First-principles data

r²SCAN gives Cs2PuCl6 (space group P-3m1) (+0.8% biaxial strain in the (11-20) plane) a largest on-site spin moment of 3.850 μ_B, an energy difference ΔE with respect to the unstrained lattice of 0.330 meV/atom and a direction-averaged in-plane stress σ$_{ip}$ (positive for tension) of 0.198 GPa.
In the lab, Pt2Si (I4/mmm) shows a volume of 15.49 Å³/atom (diffraction). MACE-MPA-0 (machine-learned potential) predicts that tetragonal Pt$_2$Si (remark: doubtful) has a cell volume per atom of 15.6 Å^3/atom.
PET-MAD-S 1.6 (machine-learned potential) predicts that Zr2MoAu (space group P4/mmm) has an E$_f$ of -0.40 eV atom⁻¹.
r²SCAN gives PbZrSrO$_5$ (space group P$\bar{1}$, No. 2) a softest optical mode frequency at q = 0 (negative if unstable) of -31.54 cm^-1, a ⟨ε$_∞$⟩ of 4.620 and a mean long-wavelength refractive index of 2.150.
HSE predicts that ZrHf2Ru3 (space group P4/mmm) has a density of states within about 0.2 eV of the Fermi energy of 0.160 states/eV per atom.
GGA-PBEsol gives AlNaO$_2$ (space group I$\bar{4}$2d, No. 122) (remark: without LO-TO splitting) a top zone-centre optical mode of 788 cm^-1.
vdW-DF2 gives Zn$_2$Ag$_3$Ca (space group Cmmm, No. 65) an E$_f$ of -0.25 eV atom⁻¹.
LDA predicts that ZnZrSc$_2$N (space group P4/mmm, No. 123) has a density of states within about 0.2 eV of the Fermi energy of 0.424 states/eV per atom.
When Cd0.5Zn0.5Se (alloy, F-43m) is measured, the band gap is 2.1 eV (experimental value quoted from Adachi's 2009 compilation). evGW@r²SCAN gives ordered Cd$_{0.5}$Zn$_{0.5}$Se (space group Pmc2$_1$, No. 26) a calculated E$_{gap}$ of 2.21 eV.
rigid-ion Morse (force field) gives ZnMg$_2$O$_3$ (space group I4/mmm, No. 139) (+1.6% axial strain along [001] at fixed cross-section) an energy difference ΔE with respect to the unstrained lattice of 2.105 meV/atom and a tension-positive uniaxial stress of 4.328 GPa.
HSE predicts that Mo$_2$BGe (space group P6$_3$/mmc, No. 194) has a calculated E$_{gap}$ of 0.00 eV.
HSE06+D3(BJ) predicts that ordered Ge$_{0.4}$Sn$_{0.6}$S$_{0.8}$Se$_{1.2}$ (space group P3m1, No. 156) has a calculated minimum direct energy gap of 1.128 eV and a hole effective mass (harmonic mean over directions) of 0.505 m_e.
r²SCAN gives MgNaBN$_2$ (space group I$\bar{4}$m2, No. 119) (uniaxially strained by -1.5% along [001]) an energy difference ΔE with respect to the unstrained lattice of 0.819 meV/atom and a tension-positive uniaxial stress of -1.141 GPa.
MACE-MPA-0 (machine-learned potential) gives AgCrHf (space group P4/nmm, No. 129) (in the unit cell of HfNbAg) (remark: without LO-TO splitting) a top zone-centre optical mode of 137 cm^-1.
LDA predicts that In$_2$RhIr (space group P4/mmm, No. 123) has an E$_f$ of -0.24 eV atom⁻¹.
r²SCAN gives SnHfPb$_2$O$_6$ (space group Imm2, No. 44) a calculated minimum direct energy gap of 2.329 eV.
PET-MAD-S 1.6 (machine-learned potential) gives PtTiSi (space group P6$_3$mc, No. 186) a shear modulus (VRH average) of 76.50 GPa, a Young's modulus (Voigt–Reuss–Hill average) of 199.7 GPa, a total-energy difference E − E_F$\bar{4}$3m of 40.89 meV/atom, a Poisson's ratio (Hill) of 0.305, a longitudinal acoustic velocity (polycrystalline average) of 5.280 km/s and a v$_t$ (polycrystal) of 2.797 km/s.
vdW-DF3-opt2 gives MoSi2-type Au2Al (space group I4/mmm) a density of states within about 0.2 eV of the Fermi energy of 0.235 states/eV per atom and a mean magnitude of the group velocity on the Fermi surface of 11.75 10⁵ m/s.
GW (G0W0 from HSE06) gives ordered PbHg$_2$Se$_{1.5}$S$_{1.5}$ (space group P1, No. 1) ((001) in-plane biaxial strain of +1%) a calculated minimum direct energy gap of 2.376 eV.
rSCAN predicts that Ca2IrB (space group R3m) has a density of states within about 0.2 eV of the Fermi energy of 0.541 states/eV per atom.
GGA-PBEsol predicts that PbGeSi$_3$ (space group R3m, No. 160) has a bulk modulus of 64 GPa.
GGA-PBEsol predicts that D022-TiGa3 (space group I4/mmm) has a Debye temperature from elastic constants of 456.7 K.
LDA gives Cd$_2$SbAsS$_4$Br$_2$ (space group Cm, No. 8) (remark: doubtful) an average electron effective mass of 0.35 m_e.
GGA-PBEsol predicts that Heusler InNi$_2$Ti has a density of states within about 0.2 eV of the Fermi energy of 0.865 states/eV per atom, a mean magnitude of the group velocity on the Fermi surface of 2.919 10⁵ m/s, an intraband plasma frequency ω$_p$ (isotropic average) of 3.763 eV and a ρ × λ (directional average) of 10.41 10⁻¹⁶ Ω m².
GGA-PBEsol predicts that PoAl$_2$S$_4$ (space group I4/m, No. 87) has a second-order elastic constant C$_{33}$ of 99.59 GPa, a second-order elastic constant C$_{44}$ of 18.92 GPa, a Poisson's ratio (Hill) of 0.126, a longitudinal acoustic velocity (polycrystalline average) of 3.553 km/s, a v$_t$ (polycrystal) of 2.324 km/s and a Debye temperature from elastic constants of 265.9 K.
r²SCAN predicts that Sr$_3$PbS$_4$ (space group P4/mmm, No. 123) has a hole effective mass (harmonic mean over directions) of 0.255 m_e.
LDA gives CuIrBa$_2$ (space group R3m, No. 160) a density of states within about 0.2 eV of the Fermi energy of 0.406 states/eV per atom.
WC predicts that ordered KLi$_2$As$_{0.5}$Sb$_{0.5}$ (space group Pmm2, No. 25) has a cell volume per atom of 25.1 Å^3/atom.
r²SCAN+D3(BJ) predicts that Ag$_2$CaSiS$_4$ (space group I222, No. 23) has an E$_f$ of -1.02 eV atom⁻¹.
As measured, unstrained Au2BaO4 (I41/a) has a volume of 15.14 Å³/atom (diffraction). PET-OMAD-S+D3(BJ) (machine-learned potential) gives Au$_2$BaO$_4$ (space group I4$_1$/a, No. 88) (uniaxially strained by +1.2% along [001]) a cell volume per atom of 14.7 Å^3/atom.
r²SCAN predicts that Zr3In (space group Pm-3n) has a dimensionless electron–phonon coupling λ$_{el}$-ph of 0.586 and an electron mean free path λ (300 K) of 2.939 nm.
Measurements on unstrained PdRhO2 (delafossite, R-3m) find a highest zone-centre phonon of 664 cm⁻¹ (A1g, highest of Raman-active modes only, Raman scattering). HSE gives PdRhO$_2$ (space group R$\bar{3}$m, No. 166) (-3% axial strain along [11$\bar{2}$0] at fixed cross-section) (remark: without LO-TO splitting) a top zone-centre optical mode of 732 cm^-1.